Calculated properties

r2SCAN meta-GGA run on tetragonal GaMg2Li (I4/mmm, No. 139) finished: cell volume per atom = 18.5 Å³/atom [experiment: GaMg2Li (Fm-3m): volume = 17.72 Å³/atom (diffraction)]
DFT (PBEsol) run on Ru3Rh3Ge8 (C2) finished: net spin moment = 0.00 Bohr magnetons per atom
r2SCAN meta-GGA run on orthorhombic IrGeP (Pmn2_1, No. 31) finished: electronic dielectric constant = 19.59
r2SCAN meta-GGA run on CaHI (P4/nmm) finished: electron density-of-states effective mass = 0.84 mₑ, lightest principal electron mass = 0.44 mₑ, electron effective mass in the heaviest direction = 0.59 mₑ, interband spacing to the next-higher band at the electron band edge = 0.00 eV, hole DOS mass = 1.09 mₑ, lowest hole effective mass in any crystal direction = 0.32 mₑ
vdW-DF-cx run on trigonal BaNa2TeCl2 (P-3m1, No. 164) finished: net spin moment = 0.00 Bohr magnetons per atom
DFT (PBE) run on LiHSe (R3m) finished: crystallographic density Dx = 2.35 g/cm3, E_compound − E_competing phases = 59 meV atom⁻¹, E_coh per atom = 2.75 eV atom⁻¹
PBEsol, Reuss's bound at 300 K run on Ca2Pd2Pt2As3 (I-4m2) finished: PBEsol-calculated K_Reuss at 300 K = 107 GPa
r2SCAN meta-GGA run on orthorhombic NiZrB2 (Pnma, No. 62) finished: crystallographic density Dx = 6.83 g/cm3, E_compound − E_competing phases = 74 meV atom⁻¹, E_coh per atom = 6.44 eV atom⁻¹, total DOS at the Fermi energy = 0.46 per eV per atom
r2SCAN+rVV10 run on orthorhombic CdMgK2P2 (Ibam, No. 72) finished: theoretical direct gap Eg^dir = 1.65 eV
r2SCAN+rVV10 run on triclinic MoLi4O5 (P-1, No. 2) finished: crystallographic density Dx = 3.90 g/cm3, E_coh per atom = 4.99 eV atom⁻¹
HSE06 hybrid DFT run on rhombohedral TlAsO3 (R-3, No. 148) finished: theoretical direct gap Eg^dir = 3.48 eV
r2SCAN meta-GGA run on orthorhombic PbSrGeSe4 (Ama2, No. 40) finished: cell volume per atom = 29.3 Å³/atom
phonons alone in PBEsol, at 300 K run on AlB2-type ZrB2 (P6/mmm, No. 191) finished: electron mean free path at 300 K = 50.9 nm
r2SCAN+rVV10 run on rhombohedral AgRb3Cs2Sb2 (R-3m, No. 166) finished: cell volume per atom = 41.8 Å³/atom
r2SCAN, of the electrons alone, at long wavelengths run on hexagonal HgK6Se4 (P6_3mc, No. 186) finished: optical birefringence = 0.032, index of refraction = 1.965
r2SCAN meta-GGA run on cubic Al16Rh7Li6 (Fm-3m, No. 225) finished: bandwidth of hyperbolic dispersion = 0.00 eV, chroma √(a*² + b*²) = 18, CIELAB lightness = 72, CIELAB a* = 13, b* value = 13, plasma energy (minimum over polarisation directions) = 3.21 eV
r2SCAN, from the optical spectrum run on tetragonal Cu3SrSi (P4/nmm, No. 129) finished: conduction-electron plasma energy = 5.32 eV
r2SCAN meta-GGA run on monoclinic Cd2CaTeO6 (P2_1/c, No. 14) finished: crystallographic density Dx = 6.37 g/cm3, E_compound − E_competing phases = 3 meV atom⁻¹, E_coh per atom = 4.10 eV atom⁻¹
r2SCAN+rVV10 run on rhombohedral Ca2PI (R-3m, No. 166) finished: formation energy from the elements = -1.65 eV atom⁻¹
DFT (PBEsol) run on hexagonal AgSc4C2I (P-6m2, No. 187) finished: resistivity of a square wire of width 8 nm at 300 K = 58.8 μΩ·cm
r2SCAN+rVV10 run on YCuTe2 (P3m1) finished: highest hole effective mass in any crystal direction = 0.60 mₑ, VB1–VB2 splitting at the VBM = 0.02 eV, minimum interband spacing to the next-higher band over near-edge electron states = 1.68 eV, closest approach in energy of the top valence band to the next lower band around the VBM = 0.00 eV, limited electron DOS mass = 1.57 mₑ
DD-r2SCANH with spin-orbit coupling run on monoclinic W2K2O7 (P2_1/c, No. 14) finished: theoretical bandgap energy = 4.91 eV
r2SCAN+rVV10 run on rhombohedral ZnMgSi2O6 (R-3, No. 148) finished: cell volume per atom = 14.3 Å³/atom
r2SCAN meta-GGA run on Zr3Sn (Cmcm) finished: net spin moment = 0.00 Bohr magnetons per atom